* zinc-blende GaN (F-43m): DFT (PBEsol) compression modulus 188 GPa; vs experiment: GaN (hexagonal, P63mc): bulk modulus = 193 GPa (Voigt average of measured single-crystal stiffnesses)
* zinc-blende InP (F-43m), -1% biaxial strain in the (001) plane: DFT (PBEsol) compression modulus 69 GPa; vs experiment: unstrained InP (zincblende, F-43m): bulk modulus = 71.1 GPa (single crystal, 300 K, from measured elastic constants, ultrasonic wave velocities)
* TiMoN (R3m): DFT (r2SCAN) compression modulus 246 GPa
* β′-AuZn: PET-OMAD-S (machine-learned potential) compression modulus 130 GPa; vs experiment: bulk modulus = 131.5 GPa (single crystal, from measured elastic constants)
* Na$_3$AgBr$_4$ (Pm$\bar{3}$m): PET-OMAD-S (machine-learned potential) compression modulus 30 GPa
* defect chalcopyrite CdGa$_2$S$_4$, at 3 GPa: PET-OMAD-S (machine-learned potential) compression modulus 52 GPa
* ordered AlP$_{0.5}$As$_{0.5}$ (R$\bar{3}$m): DFT (PBEsol) compression modulus 98 GPa
* ordered Zn$_{0.25}$Hg$_{0.75}$Se (P$\bar{4}$3m): DFT (PBEsol) compression modulus 54 GPa